First-principles data

formula  symmetry  system  experimental value  functional  remark  result
yttrium aluminum nitride Y3AlN4  #156  -  -  PET-OMat-S (machine-learned potential)  -  mean atomic volume 16.4 Å^3/atom
lithium cobalt fluoride LiCoF4  #14  +2% uniaxial deformation along [100]  unstrained LiCoF4 (P21/c): ordered moment = 3.62 μB (for Co, 2 K, neutron powder diffraction)  PBE  not the ground state  largest on-site spin moment 3.115 Bohr magnetons; strain energy per atom 0.496 meV atom⁻¹; uniaxial stress σ (positive in tension) 1.075 GPa
Sn3S5Se  #156  -  -  LDA  -  CBM effective mass 0.34 m₀
Pb7GeO8  #8  biaxially strained by -1% in the (001) plane  -  rev-vdW-DF2  -  longest Ge–X distance (X = first-shell neighbor) 1.956 Å; out-of-plane strain ε_⊥ for the (001) orientation 0.938 %